Simulation summary

Formula	Symmetry	System	Theory	Remark	Result	measured
InS	#225	in the unit cell of InSe	SevenNet-l3i5 (machine-learned potential)	-	longitudinal wave velocity of the polycrystalline aggregate 3.085 km/s; v<sub>t</sub> (polycrystal) 1.702 km/s; Debye characteristic temperature from elastic data 190.3 K	-
HfGeSi<sub>2</sub>O<sub>8</sub>	#119	-3% (001) biaxial strain, out-of-plane dimension fixed	LAK	-	electron band mass 0.44 m_0	-
Pb<sub>2</sub>P<sub>2</sub>S<sub>7</sub>	#5	+1% strain applied along the [001] axis	mBJ	doubtful	electron band mass 1.65 m_0	-
BN	F-43m	-	LDA	without LO-TO splitting	highest phonon wavenumber at q = 0 (without LO–TO splitting) 1068 cm⁻¹	highest zone-centre phonon 1056 cm⁻¹ (zinc blende (cubic), Raman scattering)